{"compound": "TaNb2Ru9", "space_group": "P4/mmm", "method": "r2SCAN", "average DOS within approximately ±0.4 eV of the Fermi level [states/eV per atom]": 1.070}
{"compound": "tetragonal Ruddlesden-Popper Sr3Hf2O7", "method": "LAK", "average electron effective mass [m₀]": 0.54}
{"compound": "ordered Sc0.5Al0.5N", "space_group": "C2/m", "method": "r2SCAN", "atomic volume [Å³ per atom]": 9.9}
{"compound": "CaMg4Mn", "space_group": "P-6m2", "method": "revPBE", "average DOS within approximately ±0.4 eV of the Fermi level [states/eV per atom]": 0.719, "degree of spin polarisation around E_F [%]": -25.28, "maximum local spin moment [Bohr magnetons]": 4.467}
{"compound": "TiAlN2", "space_group": "P3m1", "method": "LDA", "remark": "doubtful: it includes the strain energy of another functional's geometry", "E_f [eV per atom]": -1.61}
{"compound": "CuCo2S4", "space_group": "Fd-3m", "system": "at 10 GPa", "method": "PBEsol", "lowest zone-centre optic mode frequency (negative when imaginary) [1/cm]": 139.2}
{"compound": "Cs2NaFeF6", "space_group": "Fm-3m", "method": "PBE+U", "remark": "without LO-TO splitting", "highest optical phonon frequency at Γ [1/cm]": 464}
{"compound": "TaAl", "space_group": "P-6m2", "method": "r2SCAN", "calculated energy gap [eV]": 0.00, "lab value": "TaAl (phase not stated): band gap = 0 eV (metallic, no gap)"}
{"compound": "RbLaS2", "space_group": "R-3m", "system": "+0.8% axial strain in the [0001] direction", "method": "PBEsol", "static dielectric constant": 12.7}
{"compound": "Sn2PbSi", "space_group": "Pmm2", "system": "+1.5% axial strain in the [010] direction", "method": "PBE+D3", "calculated energy gap [eV]": 0.00}
{"compound": "CsCl-type TiRu", "system": "at 6 GPa", "method": "PBE", "atomic volume [Å³ per atom]": 14.2, "lab value": "TiRu (Pm-3m) at ambient pressure: volume = 14.47 Å³/atom (diffraction)"}
{"compound": "Sr2RuFeO6", "space_group": "P4/mmm", "system": "+0.75% uniaxial strain along [110]", "method": "rSCAN", "average DOS within approximately ±0.2 eV of the Fermi level [states/eV per atom]": 0.180, "degree of spin polarisation around E_F [%]": -26.64, "maximum local spin moment [Bohr magnetons]": 3.592}
{"compound": "TaNbO5", "space_group": "Pmc2_1", "system": "-3% axial strain in the [100] direction", "method": "PBE", "calculated min. direct gap [eV]": 1.791}
{"compound": "FeAl", "space_group": "Pm-3m", "system": "at 2.5 GPa", "method": "PBE+D2", "calculated energy gap [eV]": 0.00, "lab value": "FeAl (Pm-3m) at ambient pressure: band gap = 0 eV (metallic, no gap)"}
{"compound": "Ca3In2N4", "space_group": "C2/c", "method": "PBEsol", "orientationally averaged effective hole mass (harmonic average) [m₀]": 0.385}
{"compound": "ZrTaC2", "space_group": "R-3m", "method": "r2SCAN", "average DOS within approximately ±0.2 eV of the Fermi level [states/eV per atom]": 0.272, "mean magnitude of the group velocity on the Fermi surface [10⁵ m/s]": 7.651}